First-principles data

* ordered Hg0.5Zn0.5S (P63mc): PET-OMAD-S (machine-learned potential) Voigt–Reuss–Hill shear modulus 22.92 GPa, Young's modulus E in the Hill approximation 61.55 GPa, c11 90.98 GPa, c12 50.21 GPa, c13 46.12 GPa, c33 125.5 GPa
* rock-salt InN (Fm-3m): GFN1-xTB (tight binding) Voigt–Reuss–Hill shear modulus 73.02 GPa, Young's modulus E in the Hill approximation 183.6 GPa, c11 292.3 GPa, c12 42.84 GPa, c44 50.23 GPa, Poisson's ratio from the Hill-averaged bulk and shear moduli 0.257
* half-Heusler ScNiSb: PET-OMat-S (machine-learned potential) Voigt–Reuss–Hill shear modulus 68.22 GPa, Young's modulus E in the Hill approximation 168.0 GPa, c11 198.6 GPa, c12 56.98 GPa, c44 66.54 GPa, Poisson's ratio from the Hill-averaged bulk and shear moduli 0.231
* Sc3InYN5 (R3m): SevenNet-0 (machine-learned potential) Voigt–Reuss–Hill shear modulus 88.37 GPa, Young's modulus E in the Hill approximation 227.3 GPa, c11 308.4 GPa, c12 124.9 GPa, c13 107.9 GPa, c33 296.5 GPa
* corundum-type In2O3 (R-3c): PET-MAD-S 1.6 (machine-learned potential) Voigt–Reuss–Hill shear modulus 69.69 GPa, Young's modulus E in the Hill approximation 184.2 GPa, c11 293.9 GPa, c12 151.9 GPa, c13 113.4 GPa, c33 225.2 GPa [measured: In2O3 (phase not stated): Young's modulus = 160.03 GPa (film, 298 K, crystallised by plasma bombardment at -800 V bias, on glass, 30 nm indentation depth, nanoindentation)]
* Ca2ScNbO6 (Pmm2): PBEsol Voigt–Reuss–Hill shear modulus 45.35 GPa, Young's modulus E in the Hill approximation 119.6 GPa, Poisson's ratio from the Hill-averaged bulk and shear moduli 0.319, longitudinal sound velocity vl (polycrystalline) 6.540 km/s, polycrystalline shear wave velocity 3.374 km/s
* HfZr2N3 (Cmcm): PET-OMAD-S (machine-learned potential) Voigt–Reuss–Hill shear modulus 142.6 GPa, Young's modulus E in the Hill approximation 359.9 GPa, Poisson's ratio from the Hill-averaged bulk and shear moduli 0.263, longitudinal sound velocity vl (polycrystalline) 6.796 km/s, polycrystalline shear wave velocity 3.857 km/s, elastic-constant Debye temperature TD 563.4 K
* Ni3Ru2Al3 (Pmm2): PET-OMat-S (machine-learned potential) Voigt–Reuss–Hill shear modulus 60.48 GPa, Young's modulus E in the Hill approximation 163.6 GPa, Poisson's ratio from the Hill-averaged bulk and shear moduli 0.352, longitudinal sound velocity vl (polycrystalline) 5.921 km/s, polycrystalline shear wave velocity 2.830 km/s, elastic-constant Debye temperature TD 407.0 K
* BaTiO3 (Pm-3m), constrained to the SrTiO3 lattice: r2SCAN+rVV10 Voigt–Reuss–Hill shear modulus 147.5 GPa, Young's modulus E in the Hill approximation 368.8 GPa, c11 434.2 GPa, c12 152.2 GPa, c44 152.0 GPa [measured: unstrained BaTiO3 (cubic, Pm-3m): Young's modulus = 120 GPa (ceramic, above Tc), C11 = 214 GPa, C12 = 140 GPa, C44 = 119 GPa; unstrained BaTiO3 (tetragonal, P4mm): shear modulus = 67 GPa (293 K, polycrystal average from single-crystal data)]
* NbCu5 (R-3c): MACE-MPA-0 (machine-learned potential) Voigt–Reuss–Hill shear modulus 39.06 GPa, Young's modulus E in the Hill approximation 107.8 GPa, c11 232.7 GPa, c12 142.3 GPa, c13 98.02 GPa, c33 219.0 GPa
* NbP (P-6m2): PET-OMat-S (machine-learned potential) Voigt–Reuss–Hill shear modulus 116.0 GPa, Young's modulus E in the Hill approximation 287.4 GPa, c11 266.1 GPa, c12 117.0 GPa, c13 123.5 GPa, c33 434.1 GPa
* Sc2In2AlN5 (R3m): MACE-MPA-0 (machine-learned potential) Voigt–Reuss–Hill shear modulus 110.1 GPa, Young's modulus E in the Hill approximation 276.0 GPa, c11 352.0 GPa, c12 128.8 GPa, c13 86.31 GPa, c33 374.5 GPa
* Pb2ZrTiO6 (P4/mmm): MACE-MPA-0 (machine-learned potential) Voigt–Reuss–Hill shear modulus 78.98 GPa, Young's modulus E in the Hill approximation 204.5 GPa, c11 272.3 GPa, c12 122.6 GPa, c13 105.8 GPa, c33 283.2 GPa [measured: PbZr0.5Ti0.5O3 (alloy): shear modulus = 30 GPa (ceramic, sample possibly porous)]
* InGa4As5 (I-4): GFN1-xTB (tight binding) Voigt–Reuss–Hill shear modulus 26.96 GPa, Young's modulus E in the Hill approximation 70.33 GPa, c11 90.43 GPa, c12 41.62 GPa, c13 47.22 GPa, c33 85.98 GPa
* RuNiCu2 (Pmm2): MACE-MPA-0 (machine-learned potential) Voigt–Reuss–Hill shear modulus 64.13 GPa, Young's modulus E in the Hill approximation 170.4 GPa, Poisson's ratio from the Hill-averaged bulk and shear moduli 0.329, longitudinal sound velocity vl (polycrystalline) 5.096 km/s, polycrystalline shear wave velocity 2.574 km/s, elastic-constant Debye temperature TD 372.2 K
* SnHf2SiO8 (Pmmn): SevenNet-l3i5 (machine-learned potential) Voigt–Reuss–Hill shear modulus 107.2 GPa, Young's modulus E in the Hill approximation 275.0 GPa, highest Γ-point phonon frequency of the simulation cell 794.5 cm⁻¹, energy difference ΔE with respect to the Immm ordered configuration 13.35 meV per atom, Poisson's ratio from the Hill-averaged bulk and shear moduli 0.283, longitudinal sound velocity vl (polycrystalline) 6.800 km/s
* vacancy-ordered double perovskite Rb2SnBr6: PBE Voigt–Reuss–Hill shear modulus 4.68 GPa, Young's modulus E in the Hill approximation 12.04 GPa, c11 13.68 GPa, c12 7.23 GPa, c44 6.01 GPa [measured: C11 = 19 GPa (Brillouin scattering / ultrasonics), C12 = 10.4 GPa (Brillouin scattering / ultrasonics), C44 = 8.4 GPa (Brillouin scattering / ultrasonics)]
* InGaO3 (R3c): MACE-MPA-0 (machine-learned potential) Voigt–Reuss–Hill shear modulus 71.66 GPa, Young's modulus E in the Hill approximation 187.4 GPa, c11 295.1 GPa, c12 143.6 GPa, c13 95.29 GPa, c33 229.1 GPa
* In6P5As (P3m1): PET-OMat-S (machine-learned potential) Voigt–Reuss–Hill shear modulus 30.03 GPa, Young's modulus E in the Hill approximation 76.31 GPa, c11 97.91 GPa, c12 39.56 GPa, c13 27.19 GPa, c33 114.8 GPa
* wurtzite GaAs (P63mc): PBEsol Voigt–Reuss–Hill shear modulus 42.72 GPa, Young's modulus E in the Hill approximation 106.4 GPa, c11 132.9 GPa, c12 45.29 GPa, c13 29.03 GPa [measured: GaAs (F-43m): shear modulus = 48.7 GPa, Young's modulus = 116 GPa]
* Sc2AlN3 (Cm): MACE-MPA-0 (machine-learned potential) Voigt–Reuss–Hill shear modulus 64.00 GPa, Young's modulus E in the Hill approximation 167.0 GPa, Poisson's ratio from the Hill-averaged bulk and shear moduli 0.305, longitudinal sound velocity vl (polycrystalline) 8.008 km/s, polycrystalline shear wave velocity 4.245 km/s, elastic-constant Debye temperature TD 610.5 K
* A15 Ta3Ge (Pm-3n): PET-OMAD-S (machine-learned potential) Voigt–Reuss–Hill shear modulus 80.08 GPa, Young's modulus E in the Hill approximation 209.8 GPa, c11 334.9 GPa, c12 108.8 GPa, c44 63.40 GPa
* SiC (F-43m), constrained to the GeC lattice: r²SCAN Voigt–Reuss–Hill shear modulus 164.7 GPa, Young's modulus E in the Hill approximation 339.4 GPa, c11 296.1 GPa, c12 32.79 GPa, c44 191.2 GPa [measured: unstrained SiC (F-43m): Young's modulus = 414 GPa (polycrystal, chemically vapor-deposited), C44 = 236 GPa; unstrained SiC (cubic, F-43m): C11 = 390 GPa; unstrained SiC (zinc blende (3C, beta), F-43m): shear modulus = 192 GPa (quoted earlier experiment), C12 = 142 GPa (quoted earlier experiment)]
* Ta3Pb (Pm-3n): PET-OMAD-S (machine-learned potential) Voigt–Reuss–Hill shear modulus 42.33 GPa, Young's modulus E in the Hill approximation 117.5 GPa, c11 303.3 GPa, c12 109.0 GPa, c44 22.41 GPa